Calculations on vacancy-ordered double perovskite Rb2SnCl6 with SevenNet-0 (machine-learned potential) yield a Hill shear modulus of 1.36 GPa, a VRH-averaged elastic modulus E of 3.83 GPa, an elastic tensor component C11 of 10.69 GPa, an elastic tensor component C12 of 5.38 GPa, an elastic tensor component C44 of 0.83 GPa and a polycrystalline Poisson's ratio ν (Hill average) of 0.411.
With PBE+D3(BJ), we obtain for SbAsNb2O8 (Pm) a hole effective mass mh* harmonically averaged over directions of 1.829 mₑ.
With PBEsol, we obtain for the (001) surface of CoWP (Pnma) (10.0 Å film) a specific surface energy of 2.80 J m⁻².
Calculations on a sheet of Sb2SeTe2 (R-3m) (2 layers) with PBE+D3(BJ) yield a theoretical VBM–CBM gap of 0.44 eV. Measurements on bulk Sb2SeTe2 (alloy, R-3m) find a band gap of 0.24 eV (300 K, infrared transmission).
With r²SCAN+D3(BJ), we obtain for W4Se7S (R3m, No. 160) an electron effective mass of 0.54 mₑ.
Calculations on a neutral Y vacancy in YScInN3 (P3m1) (24-atom cell, from the pure elements) with PBE (remark: doubtful: it includes the strain energy of another functional's geometry) yield a formation energy of 8.06 eV.
With HSEsol, we obtain for a film with its surfaces parallel to the (11-20) planes of Sb (about 11 Å thick, with Bi for the outermost Sb) (remark: doubtful: the step to a band edge, which was taken from another method's bands, may not hold here) a theoretical VBM–CBM gap of 0.00 eV.
With PBEsol, we obtain for TaNb3Se16I2 (I222) a ρ of 5.783 g/cm³, a mean distance to the closest neighbouring atom of 2.518 Å, an a of 9.406 Å, a b of 9.460 Å, a c of 12.76 Å and an average distance from Ta to its 8 nearest neighbors of 2.644 Å.
Calculations on the (100) ZrO2 surface (P4_2/nmc, No. 137) (5.4 Å film) with PBE yield an E_vac − E_CBM of 2.30 eV. When ZrO2 (phase not stated) is measured, the electron affinity is 2.4 eV.
With PBEsol, we obtain for NbW2Si6 (C222) an average DOS within approximately ±0.4 eV of the Fermi level of 0.240 states/eV per atom.
Calculations on a neutral oxygen vacancy defect in rutile VO2 (P4_2/mnm, No. 136) (24-atom cell) with PBEsol yield an average outward displacement of the defect's nearest neighbors of 0.326 Å and a maximum atomic displacement in the host lattice of 0.385 Å.
Calculations on a free-standing 2D crystal of MnBi2Te4 (R-3m, No. 166) (1 layer) with revTPSS yield an IP of 4.79 eV.